Benchmark for LiCu3TiSe4 (P-43m)

Lattice constant a: calculated: HSE06 5.752 Å | lab: 5.712 Å (single crystal, 293 K, single-crystal X-ray diffraction)
Band gap: calculated: r2SCAN+rVV10 1.46 eV; r2SCAN+SOC 1.46 eV; r2SCAN 1.47 eV; rev-vdW-DF2 1.23 eV; WC 1.27 eV; HISS 2.55 eV; PBE 1.27 eV; DD-r2SCANH with spin-orbit coupling 2.35 eV; HSE06 2.21 eV; PBEsol 1.28 eV | lab: 1.86 eV (powder, diffuse reflectance)